Computed values

- NbTiCN (P3m1): DFT-LDA (remark: doubtful: it includes the strain energy of another functional's geometry) formation energy -1.03 eV/atom
- Ti2V (P-6m2): GGA-PBEsol formation energy 0.09 eV/atom
- ordered Mg0.4Cd0.6O (Imm2): DFT-LDA formation energy -1.72 eV/atom
- CdP2 (Pa-3): r²SCAN formation energy 0.15 eV/atom
- Ge3Si3N8 (R3): r²SCAN (remark: doubtful: it includes the strain energy of another functional's geometry) formation energy -0.59 eV/atom
- HfTa3Nb2N6 (P3m1): GGA-PBE (remark: doubtful: it includes the strain energy of another functional's geometry) formation energy -1.15 eV/atom
- rock-salt RbCl: GGA-PBE formation energy -2.03 eV/atom [measured: formation enthalpy -430.5 kJ/mol (298 K)]
- ordered Mg0.25Cd0.5Zn0.25S (P3m1): GGA-PBEsol formation energy -0.85 eV/atom
- MnFe2Sn (P4/mmm): rVV10 (remark: doubtful: it includes the strain energy of another functional's geometry) formation energy 0.18 eV/atom
- HfVO4 (Cm): PW91 (remark: doubtful: it includes the strain energy of another functional's geometry) formation energy -2.85 eV/atom
- IrCo7 (P-6m2): GGA-PBE (remark: doubtful: it includes the strain energy of another functional's geometry) formation energy 0.06 eV/atom
- wurtzite GaN (P6_3mc): revPBE (remark: doubtful: it includes the strain energy of another functional's geometry) formation energy -0.32 eV/atom [measured: formation enthalpy -130 kJ/mol (a quantity whose measured values have been debated)]
- Hg5S3Se2 (I-4m2): DFT-LDA (remark: doubtful: it includes the strain energy of another functional's geometry) formation energy -0.23 eV/atom
- Mo3Ti4N7 (C2/m): WC formation energy -1.55 eV/atom
- KLaHf2O6 (Pmm2): GGA-PBE formation energy -3.43 eV/atom
- ordered Ta0.5Nb0.5Ru3 (P4/mmm): LAK (remark: doubtful: it includes the strain energy of another functional's geometry) formation energy -0.07 eV/atom
- ordered TiS1.25Se0.75 (P3m1), ordered, space group P3m1, 25% unlike pairs: PET-MAD-S 1.6 (machine-learned potential) (remark: doubtful: it includes the strain energy of another functional's geometry) formation energy -1.27 eV/atom
- Zr2TiN3 (P2/m): r2SCAN+rVV10 (remark: doubtful: it includes the strain energy of another functional's geometry) formation energy -2.00 eV/atom
- HfPdSi2 (Pmc2_1): r²SCAN formation energy -0.46 eV/atom
- NiAs-type MoN (P6_3/mmc): GGA-PBEsol formation energy -0.64 eV/atom [measured: MoN (phase not stated): formation enthalpy -0.369 eV/atom]
- Ca2TiSnO6 (P4/mmm): GGA-PBEsol formation energy -2.65 eV/atom
- La2TiInO6 (P4/mmm): GGA-PBEsol formation energy -2.75 eV/atom
- PbVO3 (P4mm): GGA-PBEsol formation energy -1.91 eV/atom
- Ge9C (Imm2): PET-OMat-S (machine-learned potential) formation energy 0.21 eV/atom
- Pb2SnTiO6 (P4/mmm): r²SCAN formation energy -2.07 eV/atom
- Pb3Ge5 (Pm): GGA-PBEsol formation energy 0.25 eV/atom
- Pd2Ni2GeSi3 (Pm): SevenNet-l3i5 (machine-learned potential) formation energy -0.45 eV/atom
- GdV6Ge4Si2 (P6/mmm): PBE+U formation energy -0.44 eV/atom
- Ba2TaRuO6 (P4/mmm): GGA-PBEsol formation energy -2.58 eV/atom
- ordered TaTe1.5Se0.5 (P3m1): optB88-vdW formation energy -0.38 eV/atom
- ordered Sn0.75Si1.25GeC (P3m1): MS2 (remark: doubtful: it includes the strain energy of another functional's geometry) formation energy 0.53 eV/atom
- ordered ZnS0.2Te0.8 (I4/mmm): DFT-LDA (remark: doubtful: it includes the strain energy of another functional's geometry) formation energy -0.16 eV/atom